According to DFT (PBE), trigonal N2SZr2 (space group P-3m1) (+2% biaxial strain in the (0001) plane) has a hole mass (harmonic mean over directions) of 0.435 m_e, an energy relative to the unstrained cell of 11.27 meV/atom and a mean in-plane stress, positive in tension of 5.908 GPa.

According to DFT (PBEsol), cubic HI3Li4 (space group Pm-3m) has a hole mass (harmonic mean over directions) of 1.213 m_e, a shear modulus (Hill average) of 15.81 GPa, a Young's modulus (Hill average) of 38.51 GPa, a highest zone-centre vibration of the computed cell of 338.2 cm⁻¹, a Poisson's ratio (Hill average) of 0.218 and a longitudinal speed of sound in a polycrystal of 3.458 km/s.

At the DFT-LDA level, orthorhombic BrIn (space group Cmcm) shows a hole mass (harmonic mean over directions) of 0.215 m_e.

At the DFT (PBEsol) level, tetragonal BeS2Zn (space group P-4m2) shows a hole mass (harmonic mean over directions) of 0.433 m_e, a shear modulus (Hill average) of 46.48 GPa, a Young's modulus (Hill average) of 118.4 GPa, an elastic constant C11 of 156.3 GPa and an elastic constant C12 of 35.41 GPa.

At the DFT (PBEsol) level, trigonal AlN2Y (space group P3m1) (+3% biaxial strain in the (0001) plane, other dimensions held) (remark: doubtful) shows a hole mass (harmonic mean over directions) of 2.673 m_e.

According to DFT (PBEsol), tetragonal Br3ClH4Sr4 (space group I4mm) has a hole mass (harmonic mean over directions) of 0.753 m_e, a shear modulus (Hill average) of 22.80 GPa, a Young's modulus (Hill average) of 57.22 GPa, a highest zone-centre vibration of the computed cell of 937.1 cm⁻¹, an energy of mixing from SrHCl and SrHBr in the P4/nmm structure of 4.952 meV/atom and a Poisson's ratio (Hill average) of 0.255.

According to LDA (VWN), cubic Li3Sb (space group Fm-3m) (+5.4% shear strain between [001] and [110]) has a hole mass (harmonic mean over directions) of 0.284 m_e.

At the DFT (PBEsol) level, zinc-blende InP (-2.4% uniaxial strain along [110]) shows a hole mass (harmonic mean over directions) of 0.109 m_e, a shear modulus (Hill average) of 32.13 GPa, a Young's modulus (Hill average) of 83.65 GPa, an energy relative to the unstrained cell of 4.295 meV/atom and a uniaxial stress, positive in tension of -2.223 GPa. Experimentally, unstrained InP (F-43m) has a shear modulus of 34.3 GPa (isotropic average of measured elastic constants) and a Young's modulus of 86 GPa. Experimentally, unstrained InP (sphalerite, F-43m) has a hole mass of 0.4 m_e.

At the PBEsol+D3 level, trigonal ordered Ga0.5Al0.5N (space group P3m1) (+1% biaxial strain in the (11-20) plane) shows a hole mass (harmonic mean over directions) of 0.560 m_e.

According to DFT-LDA, wurtzite CdS (space group P6_3mc) has a hole mass (harmonic mean over directions) of 0.294 m_e. When it is measured, the hole mass is 0.8 m_e (wurtzite).

At the r2SCAN meta-GGA level, ScGaAlN3 (space group P3m1) shows a hole mass (harmonic mean over directions) of 0.700 m_e, a shear modulus (Hill average) of 149.3 GPa, a Young's modulus (Hill average) of 370.5 GPa, an elastic constant C11 of 483.2 GPa and an elastic constant C12 of 135.2 GPa.

According to DFT (PBEsol), B1 BaS (+1% biaxial strain in the (001) plane) has a hole mass (harmonic mean over directions) of 0.537 m_e, a shear modulus (Hill average) of 25.75 GPa, a Young's modulus (Hill average) of 64.40 GPa, an energy relative to the unstrained cell of 1.878 meV/atom and a mean in-plane stress, positive in tension of 1.093 GPa.